DFT results

alpha-PbO2-type titanium dioxide, (100) biaxial strain, ε = +0.75% by GFN1-xTB (tight binding) → volume 9.3 Å³ per atom [measured: unstrained TiO2 (P42/mnm): volume = 10.40 Å³/atom (diffraction)]
GeSi₂N₄ (#6), pressure: 6 GPa by GFN1-xTB (tight binding) → volume 11.4 Å³ per atom
ordered GaSe₀.₇₅S₀.₂₅ (#156) by r2SCAN+D3(BJ) → volume 23.7 Å³ per atom
C (Fd-3m), -1.5% uniaxial strain along [110] by SevenNet-0 (machine-learned potential) → volume 5.6 Å³ per atom [measured: unstrained C (Fd-3m): volume = 5.67 Å³/atom (diffraction)]
FePtPdNi (#47), (010) biaxial strain, ε = -1.2% by GGA-PBE → volume 13.5 Å³ per atom
KLiO₈I₂ (#166), pressure: 2.5 GPa by GGA-PBEsol → volume 14.5 Å³ per atom
SrTaNb2O6 (Amm2), +0.8% uniaxial strain along [001] by SevenNet-l3i5 (machine-learned potential) → volume 13.2 Å³ per atom
HfNbCN (#123), (001) biaxial strain, ε = +1% by SevenNet-0 (machine-learned potential) → volume 11.8 Å³ per atom